Calculated properties

## orthorhombic perovskite CsCaI3
PBE0@PBE results
calculated smallest direct gap: 5.458 eV

## SnBiSbTe4 in R3m, #160
optB86b-vdW results
calculated smallest direct gap: 0.243 eV

## GaScN2 in P3m1, #156
HSE06 results
calculated smallest direct gap: 3.539 eV

## CdZnP4 in F222, on the lattice of CdZnAs4
GGA-PBE results
calculated smallest direct gap: 0.955 eV

## GaAlPSb in Pmm2, #25
GW (G0W0 from PBE) results
remark: doubtful: the step to a band edge, which was taken from another method's bands, may not hold here
calculated smallest direct gap: 0.822 eV

## Na2SeO in P-6m2, #187, 2.5 GPa
HSE06@PBE results
calculated smallest direct gap: 1.292 eV

## Li2BiNbO6 in R-3, #148, (0001) plane strained biaxially by -1%
HSE06@PBE results
calculated smallest direct gap: 3.018 eV

## M'-YTaO4 in P2/c, #13, +1.6% uniaxial deformation along [100]
HSE06@PBE results
calculated smallest direct gap: 6.266 eV
expt.: unstrained YTaO4 (C2/c): optical gap = 5.0 eV (single crystal, absorption edge from Tauc plots of polarized transmittance)

## TlSbO2 in P4mm, #99, (001) plane strained biaxially by -0.75%
PBEsol+D3(BJ) results
calculated smallest direct gap: 1.418 eV

## Ta2O5 in I4/mmm
PBE0@PBE results
calculated smallest direct gap: 4.128 eV
expt.: Ta2O5 (Amm2): band gap = 4.0 eV (powder, diffuse reflectance)

## Mo2S3Se in Imm2, #44, +3% (001) biaxial strain, out-of-plane dimension fixed
PBE+D3(BJ) results
calculated smallest direct gap: 1.101 eV

## Mo2S2SeTe in P3m1, #156, (0001) plane strained biaxially by +1.5%
GLLB-SC results
calculated smallest direct gap: 1.176 eV

## K2TlGaBr6 in Fm-3m, #225
GGA-PBE results
calculated smallest direct gap: 2.055 eV

## HfSn3S7Se in P3m1, #156, 4.5 GPa
HSE06@PBE results
calculated smallest direct gap: 1.869 eV

## buetschliite (K2CaC2O6)
GLLB-SC results
calculated smallest direct gap: 8.033 eV

## GaAlO3 in R3c, #161, 2.5 GPa
r2SCAN+rVV10 results
calculated smallest direct gap: 5.032 eV
expt.: GaAlO3 (alloy, R-3c): band gap = 6.45 eV (film, XPS energy-loss onset)

## CuAu-type InGaP2, +0.75% uniaxial deformation along [110]
HSE06@PBE results
calculated smallest direct gap: 1.712 eV
expt.: unstrained InGaP2 (alloy, F-43m): band gap = 1.9 eV (295 K)

## ZnGeN2 in Ima2, #46
SCAN results
remark: doubtful: the gap is so narrow that the bands may be crossed or inverted
calculated smallest direct gap: 0.168 eV
expt.: ZnGeN2 (Pna21): band gap = 3.2 eV (powder, diffuse reflectance at room temperature)

## cubic BaTiO3 in Pm-3m, #221
GGA-PBEsol results
calculated smallest direct gap: 1.888 eV
expt.: band gap = 3.41 eV (thermal gap from high-temperature equilibrium conductivity (above 600 C), conductivity minimum vs PO2)

## gamma-In2S3, (0001) plane strained biaxially by +1%
HSE06@PBE results
calculated smallest direct gap: 1.816 eV
expt.: unstrained In2S3 (β, I41/amd): smallest direct gap = 2.0 eV (300 K, optical)

## GeBi2Se4, sheet
r²SCAN results
calculated smallest direct gap: 0.574 eV

## Ga4Al2P3As3 in P3m1, #156, lattice parameters set to In4Al2P3As3 values
RPBE results
remark: doubtful: the gap is so narrow that the bands may be crossed or inverted
calculated smallest direct gap: 0.124 eV

## ferroelectric orthorhombic ZrO2
PBEsol+U results
calculated smallest direct gap: 3.853 eV
expt.: ZrO2 (monoclinic, P21/c): smallest direct gap = 5.3 eV (electron energy loss spectroscopy)

## In3GaS4, sheet
HSE06@PBE results
calculated smallest direct gap: 2.569 eV

## Cd2HgF6 in P-3m1, #164, +3% (0001) biaxial strain, out-of-plane dimension fixed
LDA results
calculated smallest direct gap: 1.662 eV

## CdHgSSe in R3m, #160, -4.5% (0001) biaxial strain, out-of-plane dimension fixed
HSE06 results
calculated smallest direct gap: 0.903 eV

## Pt5S7Se3 in P3m1, -1.6% uniaxial strain along [1-100]
WC results
remark: doubtful: the gap is so narrow that the bands may be crossed or inverted
calculated smallest direct gap: 0.769 eV

## GaAlB2N4 in Cm, #8, (001) plane strained biaxially by -2.4%
HSE06@PBE results
calculated smallest direct gap: 5.209 eV

## WMoSe4, ultrathin sheet
HSEsol results
calculated smallest direct gap: 1.975 eV

## 2H-CuInO2 in P6_3/mmc, #194
r2SCAN+rVV10 results
calculated smallest direct gap: 1.187 eV

## Ba2SrTi3O9 in P-3m1, #164
vdW-DF2 results
calculated smallest direct gap: 1.970 eV

## cubic perovskite KMgF3, (110) plane strained biaxially by -1%
LDA results
calculated smallest direct gap: 7.021 eV